{"compound": "β-GaS", "space_group": "P6_3/mmc", "system": "2D form, 2 layers thick", "method": "revPBE+D3", "ionisation energy [eV]": 5.75, "expt.": "GaS (P63/mmc): ionisation energy 6.5 eV"}
{"compound": "platinum nickel silicide Pt3NiSi4", "space_group": "Pmc2_1", "method": "revPBE", "DOS within ~0.4 eV of EF [states/eV per atom]": 0.278}
{"compound": "cubic antiperovskite Na3OCl", "system": "neutral oxygen vacancy, relative to the pure elements, supercell of 35 atoms", "method": "MACE-MPA-0+D3(BJ) (machine-learned potential)", "energy of formation [eV]": 5.63}
{"compound": "Bi2Ti4O11", "space_group": "C2/m", "system": "neutral Ti interstitial, 34-atom cell", "method": "GGA-PBE", "largest displacement of a host atom [Å]": 2.331}
{"compound": "intermetallic NaSn2", "space_group": "C2/m", "system": "lead substitutional on tin (site 2 of 5), on 1 of 16 sublattice sites", "method": "MACE-MPA-0 (machine-learned potential)", "ΔE_sub [eV]": 0.29}
{"compound": "Sn3GeC4", "system": "sheet", "method": "PBE+D3(BJ)", "average in-plane Young's modulus Y2D [N/m]": 107.5}
{"compound": "K4NaCl5", "space_group": "I4/m", "system": "(001) surface, 9.2 Å film", "method": "HSE06@PBE", "calculated E_gap [eV]": 6.24}
{"compound": "(111)-oriented γ′-TaCo3 surface", "system": "4.1 Å thin film", "method": "GGA-PBE", "remark": "doubtful: it includes the strain energy of another functional's geometry", "specific surface energy [J m⁻²]": 2.65}
{"compound": "1T-TiSe2", "space_group": "P-3m1", "system": "sheet, 3 layers", "method": "GGA-PBE", "DOS within ~0.2 eV of EF [states/eV per atom]": 0.286}
{"compound": "NaLiCO3", "space_group": "C2/m", "method": "GGA-PBE", "mean atomic volume [Å³ per atom]": 11.3, "expt.": "NaLiCO3 (P1): volume 10.78 Å³/atom (295 K, diffraction)"}
{"compound": "aluminum phosphide AlP", "space_group": "R-3m", "system": "(0001) facet, 6.6 Å thin film", "method": "revTPSS", "specific surface energy [J m⁻²]": 0.65}
{"compound": "indium aluminum telluride InAlTe3", "space_group": "Cm", "system": "2D form, 1 monolayer", "method": "PBE+D3(BJ)", "ionisation energy [eV]": 4.93}
{"compound": "CsGeBr2I", "space_group": "Pm", "system": "neutral iodine vacancy, 30-atom supercell", "method": "GGA-PBEsol", "mean radial displacement of the defect's first coordination shell (positive outward) [Å]": -0.027, "largest displacement of a host atom [Å]": 0.247}
{"compound": "D022 ZrAl3", "space_group": "I4/mmm", "system": "Cd substituting for Al (site 2 of 2), 1 in 27", "method": "PET-OMAD-S (machine-learned potential)", "ΔE_sub [eV]": 0.76}
{"compound": "aluminum niobium oxide AlNbO4", "space_group": "Pbcn", "method": "GGA-PBEsol", "electron effective mass [m0]": 0.97}
{"compound": "Cd3Ga2GeO8", "space_group": "Cm", "method": "GGA-PBE", "lattice parameter a [Å]": 18.33, "unit-cell parameter b [Å]": 3.291, "c [Å]": 5.964, "density [g/cm³]": 6.315, "average nearest-neighbour interatomic distance [Å]": 2.002, "conventional unit-cell parameter β [deg]": 98.04}
{"compound": "intermetallic Fe3PtNi2", "space_group": "Cmmm", "method": "EAM (force field)", "bulk modulus B [GPa]": 160}
{"compound": "B2 NiAl", "space_group": "Pm-3m", "method": "optB86b-vdW", "DOS within ~0.2 eV of EF [states/eV per atom]": 0.407, "average electron speed at the Fermi level [10⁵ m/s]": 7.478}
{"compound": "1T-SnSe2", "system": "2D form, 1 monolayer", "method": "PBE+D3(BJ)", "E_vac − E_CBM [eV]": 5.20, "expt.": "SnSe2 (P-3m1): electron affinity 5.18 eV (n-type)"}
{"compound": "ordered Mg0.5Cd0.5ClBr", "space_group": "Cm", "system": "2D form, 2 layers thick", "method": "PBEsol+D3(BJ)", "remark": "doubtful", "ionisation energy [eV]": 7.39}
{"compound": "Cs2Zn2B2As3PO16", "space_group": "P1", "method": "DFT-LDA", "average distance from As to its 4 nearest neighbors [Å]": 1.702}
{"compound": "ordered W0.75Mo0.25Se1.5Te0.5", "space_group": "P3m1", "system": "antimony substitutional on selenium (site 1 of 6), on 1 of 18 sublattice sites", "method": "GGA-PBE", "remark": "doubtful", "cell spin magnetic moment [μB]": 0.000, "maximum local spin moment [μB]": 0.000}
{"compound": "cesium strontium bromide CsSrBr3", "space_group": "Pnma", "system": "(100) facet, 8.4 Å thin film", "method": "DFT-LDA", "remark": "doubtful: it includes the strain energy of another functional's geometry", "specific surface energy [J m⁻²]": 0.27}
{"compound": "C49-TiSi2", "method": "PW91", "DOS within ~0.2 eV of EF [states/eV per atom]": 0.273}
{"compound": "(001)-oriented fcc Ni surface", "system": "5.2 Å thin film", "method": "DFT-LDA", "DOS within ~0.2 eV of EF [states/eV per atom]": 1.553, "spin polarization ratio near the Fermi energy [%]": -77.69, "maximum local spin moment [μB]": 0.742}
{"compound": "K3Mo2O7I", "space_group": "P6_3/mmc", "system": "tungsten substitutional on molybdenum, on 1 of 4 sublattice sites", "method": "HSE06@PBE", "calculated largest eigenvalue gap in the neighborhood of the Fermi level [eV]": 4.181, "calculated energy gap between occupied and unoccupied states [eV]": 4.181}
{"compound": "In2GaAl3N6", "space_group": "Cm", "system": "Ge substituting for Al (site 1 of 3), 1 in 9", "method": "GGA-PBE", "ΔE_sub [eV]": 3.51}
{"compound": "(010)-oriented ordered Na0.5Li0.5AlO2 surface", "space_group": "C2/m", "system": "7.1 Å thin film", "method": "WC", "remark": "doubtful: it includes the strain energy of another functional's geometry", "specific surface energy [J m⁻²]": 1.82}
{"compound": "Al6P3Sb2As", "space_group": "C2", "system": "neutral arsenic-on-antimony antisite defect, 36-atom supercell", "method": "GGA-PBE", "mean radial displacement of the defect's first coordination shell (positive outward) [Å]": -0.143, "largest displacement of a host atom [Å]": 0.151}
{"compound": "ordered InSe0.5S0.5", "space_group": "Cm", "method": "DFT-LDA", "remark": "doubtful: it includes the strain energy of another functional's geometry", "heat of formation [eV atom⁻¹]": -0.58}
{"compound": "(110)-oriented CuAu-type MgIn surface", "system": "14.0 Å thin film", "method": "GGA-PBE", "specific surface energy [J m⁻²]": 0.55}
{"compound": "In2Te5", "space_group": "I4/m", "system": "(100) surface, 12.0 Å film", "method": "PET-OMat-S (machine-learned potential)", "specific surface energy [J m⁻²]": 0.14}